First-principles data

When gray selenium (Se) (biaxially strained by -1% in the (0001) plane) is calculated with PET-MAD-S 1.6+D3(BJ) (machine-learned potential) (remark: doubtful: it relaxed to a cell whose proportions differ from the given one's by over 8%), the strain energy is 0.294 meV atom⁻¹ and the mean in-plane stress σ_∥ (positive = tensile) is -0.178 GPa.
Experimentally, Mn3Si (Fm-3m) has a volume of 11.71 Å³/atom (diffraction). We ran PET-OMat-S (machine-learned potential) on Mn3Si in Fm-3m and found that its average volume per atom is 11.1 Å^3/atom.
We ran PET-OMat-S (machine-learned potential) on Nb₂Ru₃Ag in R3̄m and found that its average volume per atom is 16.1 Å^3/atom.
We ran DFT (PBE) on BaNi₈As₄ in I4/m and found that its length of lattice vector a is 10.27 Å and its c lattice constant is 3.720 Å.
As measured, YNbO4 (β-fergusonite, C2/c) has a density of 5.57 g/cm³ (calculated from cell). We ran DFT (PBEsol) on YNbO4 in P2/c and found that its length of lattice vector a is 5.091 Å, its b-axis length is 5.396 Å, its c lattice constant is 5.284 Å, its D_calc is 5.657 g/cm^3, its mean distance to the closest neighbouring atom is 1.967 Å and its ∠(a, c) of the conventional cell is 96.12 deg.
We ran DFT (PBEsol) on Mg₂PBr in P6̄m2 (remark: doubtful) and found that its ε_s is 12.1.
When MgTiO3 (R-3) is measured, the volume is 10.26 Å³/atom (diffraction). We ran DFT-LDA on MgTiO₃ in C2/m and found that its average volume per atom is 11.1 Å^3/atom.
We ran PET-MAD-S 1.6 (machine-learned potential) on Y₂Sc₄InN₇ in R3m (biaxially strained by +1% in the (112̄0) plane) and found that its average volume per atom is 12.6 Å^3/atom.